Calculated properties

formula	space group	experimental value	functional	V/N [A^3/atom]
Mg5ZnS2Se3Te	Pm	-	GGA-PBEsol	25.3
SnGeSeS3	P1	-	GGA-PBEsol	26.3
WMo2Si6 (tungsten molybdenum silicide)	C222	-	PET-OMAD-S (machine-learned potential)	13.2
fcc CoH	-	-	PET-OMat-S (machine-learned potential)	6.3
InGaO3	Cm	InGaO3 (P63/mmc): volume = 11.42 Å³/atom (diffraction)	GGA-PBEsol	12.0
NaSr3SbO6	R-3c	-	PBE+D4	14.7
Ta4W2CN5	Pm	-	PET-OMat-S (machine-learned potential)	11.4
TiSnPtSe6 (titanium tin platinum selenide)	Cm	-	PBE+D3(BJ)	22.1
A15 Nb3Au	-	volume = 17.66 Å³/atom (diffraction)	r²SCAN+rVV10	17.9
BiSbTe3	P2/m	-	MACE-MPA-0+D3(BJ) (machine-learned potential)	32.8
Ti2GeSi3	C2	-	GGA-PBEsol	14.2
SnSi3Ge4	Amm2	-	GFN1-xTB (tight binding)	18.4